First-principles data

rhombohedral RuGaF6(11-20) surface (space group R-3), top layer 2 F, then F, from the bulk band edges by HSE06 -> electron affinity 5.83 eV
KSn(C2O4)F (space group P21/c), (101) surface, ending in 2 O (out of 3 O) over SnC, C, O (out of 3 O) and OF by r2SCAN+rVV10 -> tensile surface stress averaged over directions 0.2 N/m
CuV2O6 (space group P-1) by r2SCAN -> site moments (Cu) 0.65 μB; vs expt.: ordered moment 0.72 μB (for Cu, assuming one of two possible magnetic structures, extrapolated to 0 K, by neutron diffraction, on a powder)
fluorite-type CoSi2 (space group Fm-3m), dilute Al solute by r2SCAN (remark: it replaces Si) -> heat of solution at saturation 0.30 eV, change of volume 3.1 Å³ per solute atom
2H-tungsten disulphide (space group P63/mmc), O_{S}–N_{S} pair by r2SCAN -> binding energy (positive if they attract) (N_S(-1) + O_S(0) → N_S–O_S(-1)) 0.10 eV
Cu2InGaO4 (space group P-3m1), (01-11) surface, ending in half a plane of Ga over O by r2SCAN -> surface energy 0.97 J/m2
orthorhombic AgTlTe (space group Pnma), N_{Te}, defect formation energy minimized over growth conditions by r2SCAN+rVV10 with HSE06 band edges (remark: further charges may be stable) -> formation energy with Fermi level in mid gap 4.18 eV
CaHAsO4·H2O (space group Pbcn), interstitial H by DD-RSH-CAM -> transition level above valence band (+1/-1) 6.40 eV, transition level below conduction band (+1/-1) 2.61 eV
Sr2Cu2S3 (space group C2/m), (20-1) surface, ending in Cu over S, from the bulk band edges by r2SCAN -> electron affinity 3.29 eV
monoclinic ordered Hf0.5Zr0.5O2 (space group Pc), O_{i}–O_{i} pair, alloy with ordered site occupancy by HSE06 (remark: the host may rearrange around O_i–O_i(+4); O_i–O_i(+4) may not be converged; the host may rearrange around O_i(+2)) -> binding energy (positive if they attract) (O_i(+2) + O_i(+2) → O_i–O_i(+4)) 0.20 eV
Sb3AsSe6 (space group P21/m), (10-1) surface, ending in Se over As, Se and Sb, from the bulk band edges by HSE06 -> ionization energy 5.00 eV
triclinic K2Zn(H2P2O7)2·2H2O (space group P-1), K_{i} by r2SCAN with HSE06 band edges -> unpaired electrons (charge +1) 0.00, unpaired electrons (charge 0) 1
orthorhombic Al2Ag3Ba(100) surface (space group Cmcm), top layer half a plane of BaAg, then AgAl by r2SCAN -> outer atoms move out from slab middle (Ba) -0.23 Å, outer atoms move out from slab middle (Ag) -0.06 Å
ilmenite-type zinc metatitanate, Zn_{i} by HSE06 (remark: further charges may be stable) -> transition level above valence band (+2/+1) 3.85 eV, transition level below conduction band (+2/+1) 1.02 eV, transition level above valence band (+1/0) 4.00 eV, transition level below conduction band (+1/0) 0.88 eV
monoclinic BiCa2F (space group P21/c), F_{i}, defect formation energy minimized over growth conditions by r2SCAN+rVV10 with HSE06 band edges (remark: further charges may be stable) -> formation energy with Fermi level in mid gap 0.97 eV
tetragonal AgZr2(101) surface (space group I4/mmm), top layer half a plane of Ag, then Zr by r2SCAN -> work function 3.66 eV